We ran PET-OMat-S (machine-learned potential) on MoN₂Ti₃ (Imm2) and found that its shear modulus (Hill average) is 77.53 GPa, its Young's modulus (Hill average) is 203.4 GPa, its Poisson's ratio (Hill average) is 0.312, its longitudinal speed of sound in a polycrystal is 6.916 km/s, its transverse speed of sound in a polycrystal is 3.618 km/s and its elastic Debye temperature is 519.1 K. We ran PET-OMAD-S (machine-learned potential) on La₂O₆PbSn (R-3) and found that its shear modulus (Hill average) is 31.12 GPa, its Young's modulus (Hill average) is 84.03 GPa, its elastic constant C11 is 169.1 GPa, its elastic constant C12 is 101.2 GPa, its elastic constant C13 is 59.01 GPa and its elastic constant C33 is 107.4 GPa. We ran DFT-r2SCAN on ZB InP and found that its shear modulus (Hill average) is 34.70 GPa, its Young's modulus (Hill average) is 89.09 GPa, its elastic constant C11 is 98.55 GPa, its elastic constant C12 is 53.69 GPa and its elastic constant C44 is 46.50 GPa. As measured, InP (F-43m) has a shear modulus of 33 GPa, a Young's modulus of 93.8 GPa (zincblende, isotropic polycrystal average), a C11 of 102.2 GPa (zinc blende, 300 K), a C12 of 56.1 GPa and a C44 of 45.5 GPa. We ran PET-OMAD-S (machine-learned potential) on Ag₂GeTe₄Zn (I-4) and found that its shear modulus (Hill average) is 16.39 GPa, its Young's modulus (Hill average) is 44.01 GPa, its elastic constant C11 is 61.39 GPa, its elastic constant C12 is 40.30 GPa, its elastic constant C13 is 39.82 GPa and its elastic constant C33 is 57.68 GPa. We ran PET-MAD-S 1.6 (machine-learned potential) on In₄S₃ (R-3m) and found that its shear modulus (Hill average) is 19.00 GPa, its Young's modulus (Hill average) is 49.34 GPa, its elastic constant C11 is 74.45 GPa, its elastic constant C12 is 27.58 GPa, its elastic constant C13 is 31.07 GPa and its elastic constant C33 is 46.88 GPa. When Ag₃Br₄Cs (Pm-3m) is calculated with DFT-PBEsol, the shear modulus (Hill average) is 8.81 GPa, the Young's modulus (Hill average) is 24.12 GPa, the highest zone-centre vibration of the computed cell is 209.2 cm⁻¹, the Poisson's ratio (Hill average) is 0.369, the longitudinal speed of sound in a polycrystal is 2.759 km/s and the transverse speed of sound in a polycrystal is 1.256 km/s. We ran PET-MAD-S 1.6 (machine-learned potential) on GeInLa₂ (P4/mmm) and found that its shear modulus (Hill average) is 15.64 GPa, its Young's modulus (Hill average) is 43.00 GPa, its elastic constant C11 is 78.12 GPa, its elastic constant C12 is 61.17 GPa, its elastic constant C13 is 43.59 GPa and its elastic constant C33 is 69.26 GPa. We ran PET-OMAD-S (machine-learned potential) on Cd₄SSe₂Te (C2/m) and found that its shear modulus (Hill average) is 28.43 GPa, its Young's modulus (Hill average) is 73.72 GPa, its Poisson's ratio (Hill average) is 0.296, its longitudinal speed of sound in a polycrystal is 3.759 km/s, its transverse speed of sound in a polycrystal is 2.022 km/s and its elastic Debye temperature is 236.7 K.